Simulation summary

W$_5$Si$_3$ (space group I4/mcm) by DFT (r2SCAN) => formation energy per atom -0.16 eV per atom; vs observed: formation enthalpy = -134.4 kJ/mol (tetragonal)
TlBiSe$_2$ (space group R-3m) by the RPA on a reaction (on r2SCAN's orbitals) => RPA energy of the decomposition reaction yielding solid selenium 0.84 eV per Se atom
TiV$_5$ (space group P-1), (101) surface by DFT (r2SCAN) => work function Φ 3.70 eV
ZnMn3O7 (space group R-3), (0001) surface by DFT (r2SCAN) => surface formation energy 0.38 J/m²
MgCdSn$_2$As$_4$ (space group I-4) by r2SCAN+rVV10 => formation energy per atom -0.29 eV per atom
SrAlSiN$_3$ (space group P2$_1$) by hybrid DFT (HSE06) => calculated energy band gap 4.64 eV
Rb$_2$CoPd$_2$S$_4$ (space group C2/m) by hybrid DFT (HSE06) => V/N 24.9 Å3/atom
HfMoN (space group P4/nmm) by DFT (r2SCAN) => G-modulus 157 GPa, modulus of elasticity 394 GPa
YMnFeO5 (space group Pbam), transition: Curie by r2SCAN+U fit to orders => mean-field estimate of the Curie point from J$_{ij}$ fitted to spin-configuration energies 212 K, Curie–Weiss temperature Θ$_{CW}$ from exchange parameters fitted to magnetic orderings -150 K, magnon band width W$_{mag}$ (fit to spin configurations) 54 meV, magnon stiffness by total-energy mapping analysis 102 meV Å²
La$_2$Co$_2$Rh$_3$B$_4$ (space group Fmmm) by DFT (r2SCAN) (remark: the magnetic order is undecided) => net magnetization 0.00 Bohr magnetons per atom
HgGa$_2$O$_4$ (space group Fd-3m), (210) surface by DFT (r2SCAN) (remark: may be polar) => surface formation energy 1.10 J/m²
coesite (SiO$_2$) by diffusion Monte Carlo on cohesion (with LDA's fixed nodes, against r2SCAN) => DMC correction to the cohesive energy 0.04 eV per atom
Li$_2$Cd$_3$O$_4$ (space group C2/m) by derived from DFT (r2SCAN) => energy gap E$_g$ of the r²SCAN calculation used as input to G₀W₀ 0.78 eV
WMn2B4 (space group Immm) by DFT (r2SCAN) => net magnetization 0.60 Bohr magnetons per atom
RbPO2F2 (space group Pnma) by DFT (r2SCAN) => formation energy per atom -2.71 eV per atom
Ca7Sb3N2 (space group I4/mmm) by r2SCAN+rVV10 => G-modulus 35.3 GPa, modulus of elasticity 88 GPa
CaZn$_2$As$_2$ (space group P-3m1) by r2SCAN+rVV10 => crystal density 5.19 g/cm^3, decomposition energy (negative if stable) -95 meV/atom, cohesive energy per atom 3.14 eV per atom; vs observed: density = 5.06 g/cm³ (CaAl2Si2 type, X-ray density, X-ray diffraction)
Mn$_5$Ge (space group Cmmm) by DFT (r2SCAN) => V/N 13.9 Å3/atom
antifluorite K$_2$Te by diffusion Monte Carlo on cohesion (with LDA's fixed nodes) => DMC cohesive energy 2.66 eV per atom; vs observed: cohesive energy = 2.52 eV per atom (heats of formation)
PrMnO4 (space group I41/amd) by r2SCAN+U => crystal density 4.93 g/cm^3, decomposition energy (negative if stable) 52 meV/atom
AgCrSe$_2$ (space group R3m) by r2SCAN+rVV10 => bulk modulus 75 GPa; vs observed: bulk modulus = 57.8 GPa (roughly, at room temperature, from ultrasonic speeds of sound)
LiCdSb (space group F-43m), (110) surface by DFT (r2SCAN) => valence band maximum below the vacuum level 4.19 eV
PrMn$_4$Al$_8$ (space group I4/mmm) by DFT (r2SCAN) => formation energy per atom -0.35 eV per atom
CoTi4S8 (space group C2/m) by DFT (r2SCAN) (remark: the magnetic order is undecided) => maximum magnetic moment on an individual atom 1.82 Bohr magnetons, magnetization 0.07 T, abs(P(E$_F$)) 30 %, energy of the lowest non-ferromagnetic order relative to the ferromagnetic state 7 meV per magnetic atom